{"compound": "CaMn2Bi2 intermetallic", "space_group": "P2_1/m", "method": "HSE06", "remark": "not the ground state; doubtful: it relaxed to a cell whose proportions differ from the given one's by over 8%", "volume per atom [Å³/atom]": 28.0}
{"compound": "Mg4Te2SSe", "space_group": "Pmm2", "method": "LAK", "enthalpy of formation [eV atom⁻¹]": -1.22}
{"compound": "NaBa2O6I", "space_group": "Fm-3m", "method": "r2SCAN", "volume per atom [Å³/atom]": 14.5}
{"compound": "hafnium cobalt copper germanide Hf2CoCuGe2", "space_group": "P3m1", "method": "PBEsol", "electronic DOS in a window of about ±0.2 eV centered on the Fermi energy [states/eV per atom]": 0.250, "Hill-averaged shear modulus GH [GPa]": 90.63, "E_VRH [GPa]": 228.4, "elastic stiffness constant C11 [GPa]": 289.2, "elastic stiffness constant C12 [GPa]": 123.9, "elastic stiffness constant C13 [GPa]": 95.12}
{"compound": "cadmium zinc sulfide Cd3Zn2S5", "space_group": "R3m", "method": "PBEsol", "enthalpy of formation [eV atom⁻¹]": -0.69}
{"compound": "cobalt nickel tungsten phosphide CoNiW2P4", "space_group": "P-3m1", "method": "HISS+SOC", "electronic DOS in a window of about ±0.2 eV centered on the Fermi energy [states/eV per atom]": 0.225}
{"compound": "LiInSSe", "space_group": "I212121", "method": "r2SCAN", "remark": "without LO-TO splitting", "top zone-centre optical mode [1/cm]": 356}
{"compound": "Rh2Pd3 intermetallic", "space_group": "I4/mmm", "method": "WC", "remark": "doubtful: it includes the strain energy of another functional's geometry", "enthalpy of formation [eV atom⁻¹]": 0.09}
{"compound": "stannite Cu2ZnSnS4", "method": "PBEsol", "softest optical mode frequency at q = 0 (negative if unstable) [1/cm]": 73.30, "orientation-averaged phonon thermal conductivity at 300 K [W m-1 K-1]": 13.05, "κ_lat ⊥ c at 300 K [W m-1 K-1]": 13.69, "c-axis lattice thermal conductivity at 300 K [W m-1 K-1]": 11.78, "average lattice thermal conductivity of the isotopically pure crystal at 300 K [W m-1 K-1]": 13.33, "experimental value": "thermal conductivity = 3 W/(m K) (300 K, measured total conductivity of a poor electrical conductor)"}
{"compound": "PdAu2Ga intermetallic", "space_group": "Fmmm", "method": "r2SCAN", "electronic DOS in a window of about ±0.4 eV centered on the Fermi energy [states/eV per atom]": 0.299}
{"compound": "iron copper sulfide FeCuS", "space_group": "P4/nmm", "method": "MS-PBEl", "enthalpy of formation [eV atom⁻¹]": 0.07}
{"compound": "TiAgAl3 intermetallic", "space_group": "P3m1", "method": "EAM (force field)", "volume per atom [Å³/atom]": 19.9}
{"compound": "magnesium zinc selenide MgZnSe2", "space_group": "R3m", "system": "biaxially strained by +3% in the (0001) plane", "method": "r2SCAN", "E(ε) − E(0) [meV/atom]": 14.12, "average in-plane stress (tensile positive) [GPa]": 3.011}
{"compound": "Al3Ga2PAs4", "space_group": "Imm2", "method": "HSE06", "a-axis lattice constant [Å]": 3.988, "b lattice parameter [Å]": 3.989, "lattice constant c [Å]": 28.19, "calculated density [g/cm^3]": 4.081, "average nearest-neighbor distance [Å]": 2.436, "smallest first-neighbour distance of phosphorus [Å]": 2.394}
{"compound": "SnSTe", "space_group": "C2/m", "system": "biaxially strained by -1.6% in the (100) plane", "method": "LDA", "volume per atom [Å³/atom]": 26.6}
{"compound": "MgB2C2", "space_group": "Pnnm", "system": "at 15 gigapascals", "method": "PET-MAD-S 1.6 (machine-learned potential)", "volume per atom [Å³/atom]": 8.3}
{"compound": "Zn8SeTe7", "space_group": "P3m1", "method": "PBEsol", "remark": "without LO-TO splitting", "top zone-centre optical mode [1/cm]": 222}
{"compound": "HfTi2CuAu2Al3", "space_group": "Amm2", "method": "SevenNet-0 (machine-learned potential)", "remark": "without LO-TO splitting", "top zone-centre optical mode [1/cm]": 319}
{"compound": "titanium zinc silicide Ti3Zn2Si", "space_group": "P4/mmm", "method": "PET-OMat-S (machine-learned potential)", "remark": "without LO-TO splitting", "top zone-centre optical mode [1/cm]": 345}
{"compound": "sodium gold bromide Na4AuBr3", "space_group": "Cmmm", "method": "LDA (VWN)", "hole effective mass (harmonic mean over directions) [m_e]": 0.799}
{"compound": "Te5Se3O18", "space_group": "R3", "method": "r2SCAN", "remark": "doubtful: it includes the strain energy of another functional's geometry", "enthalpy of formation [eV atom⁻¹]": -0.93}
{"compound": "wurtzite BP", "system": "-1.6% axial strain in the [11-20] direction", "method": "r2SCAN", "mean lateral strain ε_lat [%]": 0.134}
{"compound": "yttrium lutetium aluminum oxide Y2LuAlO", "space_group": "P4/mmm", "method": "r2SCAN", "electronic DOS in a window of about ±0.4 eV centered on the Fermi energy [states/eV per atom]": 0.564, "max. Γ phonon freq. (computed cell) [1/cm]": 418.8}
{"compound": "cesium tungsten bromide CsWBr6", "space_group": "R-3m", "method": "r2SCAN+SOC", "volume per atom [Å³/atom]": 35.1}